| Formula | Symmetry | Theory | Remark | Volume [Å3/atom] | experiment |
|---|---|---|---|---|---|
| ZrSiGe | Pm | mBEEF | - | 17.1 | - |
| Ir$_2$FeMg | Fm-3m | SevenNet-0 (machine-learned potential) | - | 14.1 | - |
| IrSrGe$_3$ | Fmm2 | PBEsol | - | 19.9 | - |
| PdSeS | P2$_1$3 | r2SCAN | - | 18.8 | - |
| Cd2Si | Fm-3m | SCAN | - | 21.7 | - |
| SrCaZrPbO6 | R3 | SevenNet-l3i5 (machine-learned potential) | - | 14.6 | - |
| BaSrBiCl | Cm | PBEsol | - | 36.5 | - |
| In$_3$CdIr$_2$Sr$_4$ | Cm | PBEsol | - | 27.8 | - |
| LiNaSeO$_4$ | I-4 | SevenNet-0 (machine-learned potential) | - | 15.6 | - |
| BiSc$_3$S$_6$ | P2$_1$/m | PBEsol | - | 20.2 | - |
| Sn$_4$Cu$_6$Pd$_5$Co | Fmmm | PBEsol | - | 14.5 | - |
| Au$_4$PtCr$_3$ | Cmmm | PBEsol | not the ground state; doubtful: it relaxed to a cell whose proportions differ from the given one's by over 8% | 15.9 | - |
| Al2W5 | R-3m | PBEsol | - | 15.4 | - |
| SnAuSc | P6$_3$mc | r2SCAN+D3(BJ)-ATM | - | 21.2 | SnAuSc (F-43m): volume = 22.04 Å³/atom (diffraction) |
| zirconium germanate (ZrGeO$_4$) | I4$_1$/amd | HSE06 | - | 11.7 | ZrGeO4 (I41/a): volume = 10.41 Å³/atom (diffraction) |
| BiAu$_4$Pd$_5$ | P4/mmm | PBEsol | - | 16.6 | - |
| Ag6Cu | R-3m | r2SCAN | - | 16.5 | - |
| NpSi | Cmcm | r2SCAN | - | 17.6 | NpSi (Pnma): volume = 21.18 Å³/atom (diffraction) |
| gallium(II) sulfide (GaS) | I4/mcm | PBEsol | - | 19.9 | GaS (P63/mmc): volume = 21.57 Å³/atom (diffraction) |
| SnIn$_2$AgCu$_2$ | P-4m2 | LDA | - | 18.9 | - |
| InAu$_2$Mg$_4$ | R-3m | r2SCAN-L | - | 20.4 | - |
| cesium hexabromotungstate(IV) | Fm-3m, No. 225 | PBEsol | - | 32.6 | volume = 34.34 Å³/atom (diffraction) |
| HfSb | P213 | HSE06 | - | 22.0 | - |
| Cd$_3$Zn$_3$Hg$_6$Se$_4$Te$_8$ | C2 | r2SCAN | - | 31.4 | - |
| Al$_2$GaAs$_3$ | Pmn2$_1$ | PBEsol | - | 22.8 | - |
| MgHg2SSe2 | Cm | PBEsol | - | 26.8 | - |
| Cs2Cd2SPo2 | C2/m | HSE06 | - | 40.2 | - |
| ScLa$_3$O$_6$ | R3 | MACE-MPA-0 (machine-learned potential) | - | 16.0 | - |
| NiCu2Ru6 | Immm | PET-OMat-S (machine-learned potential) | - | 13.1 | - |
| Bi$_3$Zn$_2$Mg$_2$K | R-3m | PET-OMat-S (machine-learned potential) | - | 31.4 | - |
| Rb$_2$TeCl$_4$Br$_2$ | I4/mmm | PBEsol | - | 31.3 | - |
| Sn2Ge4Te3S3 | Pm | PBEsol | - | 25.1 | - |